At the DFT (r2SCAN) level, rhombohedral B1 Ca4 H2 N3 [R-3m] shows a ΔH<sub>f</sub> of -1.05 eV/atom. According to DFT (r2SCAN), orthorhombic Ca1 O6 Sr1 Ti2 [Ama2] has a ΔH<sub>f</sub> of -3.44 eV/atom. According to r2SCAN+rVV10, rock-salt YP [Fm-3m] has a magnetic moment of 0.00 μB/atom. According to DFT (r2SCAN), LaPdP [P63/mmc] has a density of 7.24 g/cc, an energy above the convex hull of competing phases of -85 meV per atom, a cohesive energy per atom of 5.25 eV/atom and a density of states at the Fermi level of 0.16 per eV per atom. According to r2SCAN+rVV10, CsCu3NiTe3 [Pmm2] (remark: the magnetic order is undecided) has a magnetic moment of 0.05 μB/atom. In the lab, SrZn2P2 (P-3m1) shows a band gap of 1.7 eV (powder, diffuse reflectance). According to DFT (r2SCAN), SrZn2P2 [P-3m1] has a calculated energy gap of 1.10 eV. At the DFT (r2SCAN) level, tetragonal B1 Li2 N2 Na1 [I4/mmm] shows an electron band mass of 0.52 m_e. Measurements on SnSe (Fm-3m) find a volume of 27.27 Å³/atom (diffraction). At the rev-vdW-DF2 level, α-tin monoselenide shows a volume of 27.3 Å³ per atom. At the DFT (r2SCAN) level, NaAgI2 [Pmn21] shows a ΔH<sub>f</sub> of -0.85 eV/atom. At the DFT (r2SCAN) level, rhombohedral Hf1 N2 Th1 [R-3m] shows a volume of 14.1 Å³ per atom. According to r2SCAN+rVV10, rhombohedral Cd1 Li4 Sb2 [R3m] has a volume of 20.4 Å³ per atom. Experimentally, Ag2CdGeS4 (Pmn21) has a density of 4.8334 g/cm³ (orthorhombic, Pmn2_1, X-ray density). According to DFT (r2SCAN), wurtz-stannite Ag<sub>2</sub>CdGeS<sub>4</sub> has a density of 4.77 g/cc, an energy above the convex hull of competing phases of -10 meV per atom and a cohesive energy per atom of 3.26 eV/atom.